Computed values

orthorhombic Zn2MgO3 (No. 44) by MGGAC -> computed band gap 2.1 eV; vs experimental value: Zn2MgO3 (alloy, P63mc): band gap = 3.99 eV (film, optical transmission)
orthorhombic Ga2AlNAs2 (No. 44), uniaxial strain ∥ [100]: +0.75% by GAM -> volume 19 Å³ per atom
monoclinic Li2SrGeS2Se2 (No. 5), under biaxial strain of +1% in the (001) plane by DFT-r2SCAN -> volume 23 Å³ per atom
tetragonal Zn2RhTi3 (No. 99) by PET-OMat-S (machine-learned potential) -> shear modulus (Hill average) 43.45 GPa, Young's modulus (Hill average) 116.3 GPa, elastic constant C11 143.9 GPa, elastic constant C12 115.7 GPa, elastic constant C13 107.1 GPa, elastic constant C33 132.0 GPa